First-principles data

AgCuTl<sub>2</sub>S<sub>2</sub> (P-4m2) by rVV10 -> V/N 23.0 Å3/atom
Ga<sub>2</sub>Au<sub>2</sub>LaSr (P-3m1) by BLYP -> density of states within about 0.2 eV of the Fermi energy 0.899 states/eV per atom
AuMoNb<sub>2</sub> (Fm-3m) by MACE-MPA-0 (machine-learned potential) (remark: doubtful: the cell is unstable against strain in DFT) -> elastic stiffness coefficient c<sub>11</sub> 163.6 GPa, elastic stiffness coefficient c<sub>12</sub> 192.6 GPa, elastic stiffness coefficient c<sub>44</sub> 36.48 GPa
CdBeO<sub>2</sub> (Pmn2<sub>1</sub>) by BLYP -> V/N 11.0 Å3/atom
Ni<sub>2</sub>BaP<sub>2</sub> (I4/mmm), (001)-plane biaxial strain: +1.2% by CHGNet 0.3.0 (machine-learned potential) (remark: without LO-TO splitting) -> highest-frequency Γ mode without LO–TO splitting 259 cm^-1
AlAgGeO<sub>4</sub> (I-4) by DFT-LDA (remark: doubtful: it includes the strain energy of another functional's geometry) -> formation energy per atom -2.00 eV per atom
B3P2Sb (Imm2) by DFT (PBEsol) -> V/N 13.4 Å3/atom
Ni<sub>2</sub>CaSi (Pmmn) by PET-OMat-S (machine-learned potential) (remark: without LO-TO splitting) -> highest-frequency Γ mode without LO–TO splitting 407 cm^-1
chalcopyrite SnZnAs<sub>2</sub>, -1.6% uniaxial deformation along [001] by evGW0@r²SCAN -> calculated VBM–CBM gap 0.62 eV [measured: unstrained SnZnAs2 (I-42d): band gap 0.7 eV (polycrystal, thermal gap from Arrhenius slope of high-temperature conductivity)]
InCuIrZr (F-43m) by r2SCAN meta-GGA -> formation energy per atom -0.50 eV per atom
Al<sub>4</sub>Cu<sub>2</sub>RuIr (P3m1) by HISS+SOC -> calculated VBM–CBM gap 0.00 eV
Ni<sub>2</sub>RbCs<sub>3</sub>O<sub>4</sub> (Amm2) by PBEsol+U -> largest local magnetic moment (spin contribution) 1.452 μB